Simulation summary

Compound	Symmetry	Case	Method	Result	experimental value
AcLaLi$_4$K$_2$As$_4$	C2/m	+0.5% (001) biaxial strain	r2SCAN	lattice constant a 19.18 Å; lattice constant b 4.514 Å; lattice constant c 7.777 Å; density 4.174 g/cm³; mean distance to the nearest neighbour 2.826 Å; shortest distance from La to its first shell of neighbours 3.176 Å	-
TaKN$_2$	I$\bar{4}$2d	-	HSE06	calculated smallest direct gap 3.651 eV	TaKN2 (Pbca): band gap 2.5 eV (powder, diffuse reflectance)